DFT (r2SCAN) predicts that the (100) facet of inverse perovskite Nd3SnN (remark: on the Nd2N side of (100), N next to Nd, H to N) has an energy of NH3's fragments side by side in r2SCAN of -0.53 eV. DFT (r2SCAN) predicts that Y4Mg3Rh2 in P2/m, #10 has a shear modulus of 24 GPa and a Young's modulus of 63 GPa. DFT (r2SCAN) predicts that Ir16GaSi15 in Cm has a density of 13.10 g/cm³, an energy above competing phases of 8 meV/atom, a cohesive energy of 6.55 eV/atom and a states at Fermi level of 0.40 per eV per atom. the study of a defect in HSE06 (with r²SCAN's lattice and size correction) gives a Br_O center in Ba4ZrO6 in R-3c, #167 a defect's donor level by HSE06, below the conduction-band bottom of 0.41 eV and a defect's deepest level by HSE06, from the nearer band edge of 0.41 eV. RPBE gives the (10-10) facet of V5CAs3 in P63/mcm, #193 (slab: large) an adsorption energy of CO by RPBE of -1.42 eV. DFT (r2SCAN) gives Ca2AlVO5 in Ima2 a density of 3.69 g/cm³, an energy above competing phases of -11 meV/atom and a cohesive energy of 6.09 eV/atom. the study of a defect (r²SCAN, against HSE06's band edges) predicts that a Pd_Y center in Y3BiO6 in R-3, #148 has a defect's formation energy in mid-gap, under the growth that favours it of -0.88 eV. r²SCAN+rVV10 gives Sn3WO6 in C2/c, #15 a bulk modulus of 30 GPa. DFT (r2SCAN) predicts that Mn3Ni2RhP3 in Amm2, #38 has a formation energy of -0.66 eV/atom. hybrid DFT (HSE06) gives Cu2GeTe2S in Cc, #9 a calculated band gap of 0.15 eV. DFT (r2SCAN) predicts that ScSi2 in Cmcm has a volume of 16.8 Å³/atom. When ScSi2 (P6/mmm) is measured, the volume is 15.02 Å³/atom (diffraction). r²SCAN+D4 predicts that SiSe in Cmc21, #36 has an exfoliation energy of 14.4 meV/Å². DFT (r2SCAN) predicts that a P_i center in MnCo2 in P-3m1, #164 has a binding energy of one added P atom of -1.20 eV, a volume that one added P atom takes up of 18.1 Å³ and a change of the cell's net moment with one P atom added of 0.27 μB. DFT (r2SCAN) gives GdPb in P4/mmm a shear modulus of 19 GPa and a Young's modulus of 52 GPa. r²SCAN+rVV10 gives BaAgTeF in P4/nmm a formation energy of -2.21 eV/atom. DFT (r2SCAN) gives WPt in P4/mmm, #123 a formation energy of -0.16 eV/atom. DFT (r2SCAN) gives Y2Sc2Ge2O in I4/mmm, #139 a net magnetic moment of 0.23 μB/atom. r²SCAN+rVV10 gives Pt2Cd in Fd-3m, #227 a volume of 17.4 Å³/atom. hybrid DFT (HSE06) gives PrVO4 in I41/amd (remark: 4f levels left out) a calculated least direct gap of 4.53 eV. In experiments on it, the band gap is 3.06 eV (optical absorption). DFT (r2SCAN) gives a neutral Va_C center in HfTa2C3 in Immm, #71 a change of the net moment by a vacancy of 0.00 μB. DFT (r2SCAN) gives PbAl2O5 in Cmcm a net magnetic moment of 0.00 μB/atom. DFT (r2SCAN) gives the (100) facet of Mn4Pt10ZnGe in P2/m, #10 a surface energy of 1.88 J/m2. DFT (r2SCAN) predicts that CaPtAl6 in P4/mmm has a calculated band gap of 0.00 eV. GW (G₀W₀@r²SCAN) predicts that SrSnO2 in Pmmn, #59 (start: r²SCAN) has a calculated band gap of 2.36 eV. DFT (r2SCAN) predicts that the (001) surface of Sc4Te4Se in I4/m has a work function of 3.66 eV. DFT (r2SCAN) predicts that a neutral In vacancy in Co3InSnS2 in R-3m (remark: unsure) has a change of the net moment by a vacancy of 0.00 μB. RPBE predicts that the (111) facet of L12 Cu3Au in Pm-3m, #221 has an adsorption energy of S by RPBE of -0.935 eV. r²SCAN+rVV10 predicts that Chevrel-phase Mo3S4 has a volume of 19.0 Å³/atom. In experiments on it, the volume is 18.99 Å³/atom (diffraction). hybrid DFT (HSE06) gives AlTi2O5 in Cmcm, #63 a net magnetic moment of 0.00 μB/atom. DFT (r2SCAN) gives MgP2 in Pna21, #33 a formation energy of -0.48 eV/atom. r²SCAN+U predicts that AcVO4 in I41/amd, #141 has an energy of a vacancy of O in a face of 4.72 eV. DFT (r2SCAN) gives BaWO4 in P21/c, #14 a volume of 14.8 Å³/atom.